First-principles data

[r²SCAN] rocksalt InAs, substitutional palladium impurity at the indium site, 1 out of 16: lattice constant a = 5.658 Å, mean distance from the doped site to its 6 nearest neighbours = 2.586 Å, change in volume per atom = -1.364 %
[HSE] LaY4Al2, film with its surfaces parallel to the (11-20) planes, film thickness ~8 Å, plane indexed on the ordered lattice: work function = 3.42 eV
[GGA-PBEsol] Ti6CN2O3(1 0 0) surface (C2/m, #12), film thickness 12.8 Å: surface energy = 1.47 J/m2
[r²SCAN] HfCo6Zn5(0 1 0) surface (Cmmm, #65), film thickness 12.2 Å (remark: doubtful: the cells may be in different spin or electronic states, so their differences needn't come from the stated change): work function = 4.70 eV
[MS0] CsYHgSe3 (Cmcm): theoretical band gap = 1.80 eV; vs experiment: band gap 2.54 eV (single crystal, (001) face, single-crystal optical absorption)
[SG4] CaMgIn (P-62m, #189) (remark: doubtful): density of states within about 0.2 eV of the Fermi level = 0.553 states/eV per atom
[HSE] Ba2SrIn2As2P2 (Cm): volume = 29.2 Å³/atom
[GGA-PBEsol] Y2Ni2O7 (Fd-3m, #227), neutral oxygen vacancy (next to 4 Y), calculated in a cell of 44 atoms (remark: doubtful: the moment doesn't fit the electron count, so bands are partly filled on this k-mesh): net spin moment of the cell = 1.142 μB, largest spin moment on one atom = 0.095 μB